Calculated properties

Fe2PSbSe6, ultrathin sheet, both in-plane lattice constants changed by +3%
functional: SevenNet-l3i5 (machine-learned potential)
strain energy Es: 8.041 meV atom⁻¹
avg. in-plane σ2D (tension > 0): 1.217 N/m

CuGaSn (I4mm, tetragonal)
functional: AM05
E_f: 0.1 eV/atom

elemental silicon (Si) (C2/m, monoclinic), -0.8% (001) biaxial strain
functional: DFT-PBEsol
strain energy Es: 1.329 meV atom⁻¹
avg. in-plane stress (+ = tension): -1.270 GPa

MoTe2, sheet, +0.8% biaxial strain in its plane
functional: DFT-PBEsol
N(E) within ~0.2 eV of EF: 0.242 states/eV per atom
strain energy Es: 1.591 meV atom⁻¹
avg. in-plane σ2D (tension > 0): 0.993 N/m

GeSeSnTe (Pmn2_1, orthorhombic), under uniaxial strain of +2% in the [001] direction, other dimensions fixed
functional: rev-vdW-DF2
strain energy Es: 1.100 meV atom⁻¹
uniaxial stress (tension positive): 0.693 GPa

GaInSeTe (P-6m2, hexagonal)
functional: MACE-MPA-0+D3(BJ) (machine-learned potential)
lowest zone-center optical phonon frequency (negative if imaginary): 19.44 cm^-1

Ge3Si (R3m, rhombohedral), (0001) biaxial strain, ε∥ = -2.25%, ε⊥ = 0
functional: GFN1-xTB (tight binding)
calculated bandgap: 0.0 eV

MoS6W (P4/mmm, tetragonal)
functional: DFT (LDA)
mean atomic volume: 25 Å3/atom

hexagonal caesium cadmium bromide, +2% [11-20] uniaxial strain
functional: PBE+D3(BJ)
calculated minimum direct band gap: 2.914 eV
lab value: unstrained CsCdBr3 (P63/mmc): optical gap = 4.1 eV (experimental value quoted from earlier work)

InGaS2, sheet
functional: DFT (LDA)
remark: without LO-TO splitting
highest Γ-point phonon frequency: 341 cm^-1

B6Mg2W (P6/mmm, hexagonal), +1% (0001) biaxial strain
functional: DFT-PBEsol
remark: doubtful
strain energy Es: 3.473 meV atom⁻¹

CoF10Ni2Sr2 (C2/m, monoclinic)
functional: PBE+U
magnetic moment: 0.0 μB/atom

Ba4Zr3SnO12 (P4/mmm), +2% biaxial strain in the (001) plane
functional: DFT-PBE
calculated minimum direct band gap: 2.638 eV

B2 MnNi (Pm-3m, cubic), at the lattice parameters of NiGa
functional: DFT-r2SCAN
N(E) within ~0.2 eV of EF: 0.573 states/eV per atom
mean Fermi speed: 3.878 10⁵ m/s
electron spin polarization in an energy window around EF: -43.79 %
maximum local spin moment: 3.684 Bohr magnetons

AuCu3O2 (R-3m, rhombohedral)
functional: DFT-PBEsol
c33: 136.1 GPa
c44: 5.00 GPa
Poisson's ratio νH in the Hill approximation: 0.480
polycrystalline longitudinal elastic wave velocity vl: 3.971 km/s
transverse sound velocity vt of the polycrystalline aggregate: 0.784 km/s
θD^el: 111.5 K

cesium hexaiodostannate(IV) (Cs2SnI6) (Fm-3m, cubic)
functional: DFT-PBEsol
polycrystalline longitudinal elastic wave velocity vl: 1.924 km/s
transverse sound velocity vt of the polycrystalline aggregate: 1.043 km/s
θD^el: 99.02 K

thallium monoselenide (TlSe) (I4/mcm, tetragonal)
functional: DFT-PBE
remark: without LO-TO splitting
highest Γ-point phonon frequency: 183 cm^-1

FH2Sc (P4/mmm, tetragonal)
functional: DFT-PBE
c13: 8.24 GPa
c33: 257.9 GPa
c44: 13.81 GPa

P-gold monobromide
functional: DFT-PBE
calculated minimum direct band gap: 1.520 eV

Ag2TeO3 (C2/m)
functional: r²SCAN+D4
effective mass of electrons: 0.94 m_e

AlIn2P3 (I-4m2, tetragonal)
functional: DFT-PBE
calculated minimum direct band gap: 1.151 eV

MnP-type nickel monosilicide, +1% (001) biaxial strain
functional: DFT-PBE
cell length a: 5.243 Å
lattice parameter b: 3.391 Å
lattice parameter c: 5.567 Å
density: 5.823 g/cm³
average nearest-neighbour interatomic distance: 2.296 Å
shortest center-to-vertex distance in the Si coordination polyhedron: 2.296 Å
lab value: NiSi (Pnma): a = 5.175, b = 3.332, c = 5.609 Å (diffraction, on the paper's own axes); unstrained NiSi (Pnma): density = 5.92 g/cm³

AlInN2 (R-3m, rhombohedral)
functional: DFT (LDA)
mean atomic volume: 10 Å3/atom

NbS5SeW2, ultrathin sheet
functional: r²SCAN+rVV10
remark: doubtful
work function φ: 5.7 eV

α-aluminium, +1% (001) biaxial strain
functional: PBEsol+D3(BJ)
mean atomic volume: 16 Å3/atom
lab value: unstrained Al (Fm-3m): volume = 16.41 Å³/atom (diffraction)

Bi2InS6Sb, ultrathin sheet
functional: PBE+D4
harmonic average of the effective mass of holes over crystal directions: 1.016 m_e

YScN2 (C2/m)
functional: PET-OMAD-S (machine-learned potential)
mean atomic volume: 13 Å3/atom

Cd3HgSe2Te2 (Pmm2, orthorhombic)
functional: DFT-PBE
E_f: -0.4 eV/atom

Pb3MgSnS5 (I4mm)
functional: DFT-PBEsol
density: 6.380 g/cm³
average nearest-neighbour interatomic distance: 2.697 Å
cell length a: 4.095 Å
lattice parameter c: 28.71 Å
Mg-site bond length averaged over the 6 nearest neighbours: 2.769 Å

CoCu2Pt (Pmmm, orthorhombic)
functional: EAM (force field)
bulk modulus: 171 GPa

GeSSe (P3m1)
functional: PBE+D3(BJ)
mean atomic volume: 21 Å3/atom

Ta2RuN3 (P-6)
functional: MACE-MPA-0 (machine-learned potential)
lowest zone-center optical phonon frequency (negative if imaginary): -74.16 cm^-1